We ran DFT (r2SCAN) on Ag3NaTe4Ti (space group P-43m) and found that its lattice constant a is 6.588 Å.

We ran DFT (r2SCAN) on PbSn2Te3 (space group Immm) and found that its lattice constant a is 4.544 Å, its b-axis lattice constant is 6.426 Å and its c-axis lattice parameter is 13.64 Å.

When P substituting for S in Pb4SSe2Te (space group P4/mmm) (1 in 4) is calculated with DFT (r2SCAN), the lattice constant a is 4.401 Å, the c-axis lattice parameter is 12.38 Å, the average distance from the dopant site to its 6 nearest neighbors is 2.956 Å and the relative change in mean atomic volume is -0.928 %.

We ran DFT (PBEsol) on Ni2P2Tm (space group I4/mmm) and found that its lattice constant a is 3.805 Å, its c-axis lattice parameter is 9.292 Å, its crystallographic density D_x is 8.597 g/cc, its mean nearest-neighbour (NN) spacing is 2.379 Å and its minimum interatomic distance is 2.244 Å. As measured, it has a = 3.823, c = 9.31 Å.

When Mo2NbReS8 (space group Pmm2) is calculated with r2SCAN+D3(BJ), the lattice constant a is 3.233 Å, the b-axis lattice constant is 11.95 Å and the c-axis lattice parameter is 5.558 Å.

When In substituting for Sn (next to 1 Ag and 5 Sb) in AgSn5Sb4 (space group Fmmm) (1 in 15) is calculated with DFT (r2SCAN), the lattice constant a is 6.052 Å, the b-axis lattice constant is 6.077 Å, the c-axis lattice parameter is 30.44 Å, the average distance from the dopant site to its 6 nearest neighbors is 3.036 Å and the relative change in mean atomic volume is -0.066 %.

When palladium incorporated on the tantalum sublattice (Pd_{Ta}) in O8Ta2Zn3 (space group C2/c) (1 out of 4) is calculated with DFT (r2SCAN), the lattice constant a is 8.835 Å, the b-axis lattice constant is 8.368 Å, the c-axis lattice parameter is 9.493 Å, the average distance from the dopant site to its 6 nearest neighbors is 1.980 Å and the relative change in mean atomic volume is -1.226 %.

When silicon incorporated on the tin sublattice (Si_{Sn}) in A15 SnTa3 (1 out of 8) is calculated with DFT (r2SCAN), the lattice constant a is 5.271 Å, the average distance from the dopant site to its 12 nearest neighbors is 2.855 Å and the relative change in mean atomic volume is -1.234 %.

When scandium incorporated on the zirconium sublattice (Sc_{Zr}) in BaO3Zr (space group Imma) (1 out of 8) is calculated with DFT (PBEsol), the lattice constant a is 5.906 Å, the b-axis lattice constant is 8.346 Å, the c-axis lattice parameter is 5.913 Å, the average distance from the dopant site to its 6 nearest neighbors is 2.105 Å and the relative change in mean atomic volume is -0.014 %.

When N2SSnY4 (space group P-6m2) is calculated with DFT (r2SCAN), the lattice constant a is 3.582 Å and the c-axis lattice parameter is 13.93 Å.

We ran DFT (r2SCAN) on rhenium incorporated on the tungsten sublattice (Re_{W}) in O3W (space group P-42_1m) (1 out of 8) and found that its lattice constant a is 7.523 Å, its c-axis lattice parameter is 3.903 Å, its average distance from the dopant site to its 6 nearest neighbors is 1.883 Å and its relative change in mean atomic volume is -0.994 %.

When arsenic incorporated on the carbon sublattice (As_{C}) (site 2 of 3) in C5GeSi5Sn (space group P3) (1 out of 30) is calculated with DFT (r2SCAN), the lattice constant a is 5.711 Å, the c-axis lattice parameter is 5.474 Å, the average distance from the dopant site to its 4 nearest neighbors is 2.267 Å and the relative change in mean atomic volume is 2.200 %.

When Sn substituting for As (site 3 of 5) in In6Ga2As5Sb3 (space group Pm) (1 in 10) is calculated with DFT (r2SCAN), the lattice constant a is 8.682 Å, the b-axis lattice constant is 4.374 Å, the c-axis lattice parameter is 12.54 Å, the average distance from the dopant site to its 4 nearest neighbors is 2.793 Å and the relative change in mean atomic volume is 1.142 %.

We ran DFT (r2SCAN) on phosphorus incorporated on the nitrogen sublattice (P_{N}) in LaN2Rh2Sr (space group P-4m2) (1 out of 8) and found that its lattice constant a is 3.868 Å, its c-axis lattice parameter is 7.676 Å, its average distance from the dopant site to its 2 nearest neighbors is 2.085 Å and its relative change in mean atomic volume is 4.654 %.

When Hg2Se3TeZn2 (space group P-4m2) is calculated with DFT (r2SCAN), the lattice constant a is 4.239 Å and the c-axis lattice parameter is 12.14 Å.

We ran DFT (PBEsol) on I3MnRb (space group P-1) and found that its lattice constant a is 7.423 Å, its b-axis lattice constant is 7.799 Å and its c-axis lattice parameter is 8.374 Å.

We ran DFT (r2SCAN) on Si substituting for P in In2PSb (space group P3m1) (1 in 9) and found that its lattice constant a is 4.374 Å, its c-axis lattice parameter is 7.316 Å, its average distance from the dopant site to its 4 nearest neighbors is 2.594 Å and its relative change in mean atomic volume is -0.009 %.

When zinc incorporated on the mercury sublattice (Zn_{Hg}) (next to 2 Se and 2 Te) in CdHgSeTe (space group P2) (1 out of 6) is calculated with DFT (r2SCAN), the lattice constant a is 7.534 Å, the b-axis lattice constant is 4.422 Å, the c-axis lattice parameter is 10.13 Å, the average distance from the dopant site to its 4 nearest neighbors is 2.612 Å and the relative change in mean atomic volume is -1.680 %.

When Bi substituting for Sb in CsNaCd2Sb2 (space group P-3m1) (1 in 8) is calculated with DFT (r2SCAN), the lattice constant a is 4.892 Å, the c-axis lattice parameter is 9.587 Å, the average distance from the dopant site to its 3 nearest neighbors is 2.931 Å and the relative change in mean atomic volume is 0.741 %.

We ran hybrid DFT (HSE06) on Al2As2InSb (space group I-4m2) and found that its lattice constant a is 4.229 Å, its c-axis lattice parameter is 17.97 Å, its crystallographic density D_x is 4.551 g/cc, its mean nearest-neighbour (NN) spacing is 2.547 Å and its minimum interatomic distance is 2.501 Å.

When AlGa4In3P8 (space group Pm) is calculated with DFT (r2SCAN), the lattice constant a is 7.967 Å, the b-axis lattice constant is 3.971 Å and the c-axis lattice parameter is 11.25 Å.

We ran DFT (r2SCAN) on Fe3RhTi4 (space group P4/mmm) (remark: doubtful) and found that its lattice constant a is 2.997 Å, its c-axis lattice parameter is 12.09 Å, its crystallographic density D_x is 7.066 g/cc, its mean nearest-neighbour (NN) spacing is 2.571 Å and its mean nearest-neighbour (NN) distance of rhodium for a coordination number of 14 is 2.820 Å.

We ran DFT (r2SCAN) on Pt7Rh2 (space group P-31m) and found that its lattice constant a is 4.788 Å and its c-axis lattice parameter is 6.776 Å.

We ran DFT (r2SCAN) on Co substituting for Pd (site 1 of 4) in Pd13Al9 (space group P-3m1) (1 in 26) and found that its lattice constant a is 8.332 Å, its c-axis lattice parameter is 5.405 Å, its average distance from the dopant site to its 14 nearest neighbors is 2.854 Å and its relative change in mean atomic volume is -0.621 %.